r2SCAN+rVV10 run on ScSiCl [P4/nmm] finished: net magnetization = 0.00 μB/atom
HSE06 run on 1T-platinum diselenide [P-3m1] finished: computed direct band gap = 0.87 eV
r²SCAN run on Sr4MgRe2O12 [R-3] finished: computed energy band gap = 2.45 eV
r2SCAN run on 10^20.58 cm⁻³ Mg-doped GaAs from growth at 900 °C and anion share 0.6 finished: acceptor level measured from the valence-band edge = 0.0208 eV, log₁₀ solid solubility (cm⁻³) = 19.71
G0W0 from r2SCAN run on WO3 (tungsten(VI) oxide) [P63cm] finished: bandgap calculated with G0W0 = 3.51 eV; vs lab value: WO3 (P21/c): band gap 2.8 eV (n-type)
r2SCAN+rVV10 run on Na5AuO2Se [P4/mmm] finished: net magnetization = 0.00 μB/atom
r2SCAN+rVV10 run on NaOH (sodium hydroxide) [P21], (001) slab finished: surface energy = 0.23 J m-2
HSE06 defect energies with mass action run on Nb-doped (10^20.7 cm⁻³) WSe2 alloyed with 10% WS2 and grown at 1100 °C with an anion share of 0.8 finished: common logarithm of the number of holes per cubic centimeter = 20.70, log₁₀ solid solubility (cm⁻³) = 20.86, supersaturation in energy terms = -0.107 eV
r2SCAN+rVV10 run on orthorhombic tin monoselenide [Pnma] finished: average volume per atom = 27.2 Å³ per atom; vs lab value: SnSe (Fm-3m): volume 27.27 Å³/atom (diffraction)
r²SCAN run on Ru2VGe [Fm-3m] (remark: the magnetic order is undecided) finished: net magnetization = 0.25 μB/atom
r²SCAN run on CaRu6P4 [P-6m2] finished: formation energy from the elements = -0.71 eV per atom
r²SCAN run on wurtzite zinc sulphide [P63mc] finished: formation energy from the elements = -0.98 eV per atom; vs lab value: ZnS (β, F-43m): formation enthalpy -203 kJ/mol, or -1.05 eV/atom